{"compound": "GaAlO3", "space_group": "R-3", "system": "(0001) surface, 8.8 Å film", "method": "PBE0@PBE", "calculated electronic band gap [eV]": 6.28, "expt.": "GaAlO3 (alloy, R-3c): band gap = 6.45 eV (film, XPS energy-loss onset)"}
{"compound": "Au3 Li1", "space_group": "Pm-3m, cubic", "system": "(111) facet, 4.6 Å thick film", "method": "DFT-PBEsol", "calculated electronic band gap [eV]": 0.00}
{"compound": "BaCO3", "space_group": "C2/m", "method": "DFT-PBEsol", "calculated electronic band gap [eV]": 4.28}
{"compound": "Ba1 K1 Na4", "space_group": "P-6m2, hexagonal", "method": "DFT-PBE", "calculated electronic band gap [eV]": 0.00}
{"compound": "Al2 Eu1 Si2", "space_group": "P-3m1, trigonal", "system": "(11-20) facet, 6.3 Å thick film", "method": "DFT-PBE", "calculated electronic band gap [eV]": 0.00}
{"compound": "carbon dioxide", "space_group": "P3121, trigonal", "system": "(0001) facet, 7.7 Å thick film", "method": "DFT-PBEsol", "calculated electronic band gap [eV]": 5.37}
{"compound": "Cd", "space_group": "Fm-3m", "system": "(001) surface, 11.3 Å film", "method": "PBE+D3(BJ)+SOC", "calculated electronic band gap [eV]": 0.00, "expt.": "bulk Cd (phase not stated): band gap = 0 eV (metallic, no gap)"}
{"compound": "Si2 Sn1", "space_group": "Imma, orthorhombic", "system": "(100) facet, slab thickness 8.1 Å, H-passivated", "method": "vdW-DF", "calculated electronic band gap [eV]": 0.89}